Q: What does HSE06 give for Zn2Be11S12 (space group C2) (temperature: 300)?
A: The lattice thermal conductivity along c at 300 K by the Boltzmann equation in HSE06 is 4.90 W/(m K).

Task: estimate the r²SCAN+rVV10 result for WBSe3 (space group P-3m1).
Answer: calculated band gap 1.31 eV

Task: estimate the PBE0 result for zinc metasilicate (space group Pnma).
Answer: band gap by PBE0 6.63 eV

Experiment gives MgWO4 (P2/c) a refractive index of 2.2027 (at 633 nm, greatest principal value, prism coupler).
Task: estimate the r²SCANh, of the electrons alone, at long wavelengths result for magnesium tungstate (space group C2/m).
Answer: birefringence 0.299 and refractive index 1.929

Q: What does r2SCAN give for Mn2TiO6 (space group P1)?
A: The magnetic moment is 0.00 μB/atom.

Q: What does Meep, on r²SCAN give for Co2Al2Si (space group P-3m1)?
A: The contrast of the mask's dense lines is 93.3 % and the mask's difference in best focus between two pitches is 7.7 nm.

Task: estimate the r2SCAN result for CsAu4 (space group Fmmm).
Answer: width of the hyperbolic range of photon energy 1.27 eV, chroma C* 6, lightness L* 73, redness a* 4, yellowness b* 4 and least plasma energy over polarisations 1.42 eV

Q: What does r2SCAN give for Ca2CoMnN2(0 0 1) surface (space group P42/mnm)?
A: The surface energy is 1.28 J/m2.

Task: estimate the DD-RSH-CAM with spin-orbit coupling result for SrThAsP (space group F-43m).
Answer: calculated band gap 0.49 eV

Task: estimate the r2SCAN result for NiHf3S6 (space group R-3).
Answer: formation energy -1.56 eV/atom

Task: estimate the r2SCAN result for ScAsS (space group P3m1).
Answer: volume 21.1 Å³/atom

Task: estimate the HSE06 result for PbSn2PoTe2 (space group Pnma).
Answer: calculated least direct gap 0.78 eV